Simulation summary

monoclinic VZrAmEuO₆ [#8] | HSE06 hybrid DFT | calculated bandgap: 0.3 eV
tetragonal Fe₂Sm₂O₃Se₂ [#139] | HSE06 hybrid DFT (remark: 4f levels left out) | calculated bandgap: 2.9 eV
monoclinic WMg₂N₃ [#15] | HSE06 hybrid DFT | calculated bandgap: 0.0 eV
orthorhombic SnPtCuS₄ [#74] | HSE06 hybrid DFT | calculated bandgap: 0.0 eV
monoclinic NiMn₃Hf₄ [#10] | r2SCAN meta-GGA | calculated bandgap: 0.0 eV
monoclinic InS₂BrO₈ [#12] | HSE06 hybrid DFT | calculated bandgap: 4.0 eV
cubic MgY₆S₈ [#225] | HSE06 hybrid DFT | calculated bandgap: 0.0 eV
orthorhombic magnesium silicon nitride [#33] | HSE06 hybrid DFT | calculated bandgap: 5.5 eV [observed: band gap 5.6 eV (wurtzite-type superstructure, orthorhombic, powder, X-ray absorption and emission spectroscopy)]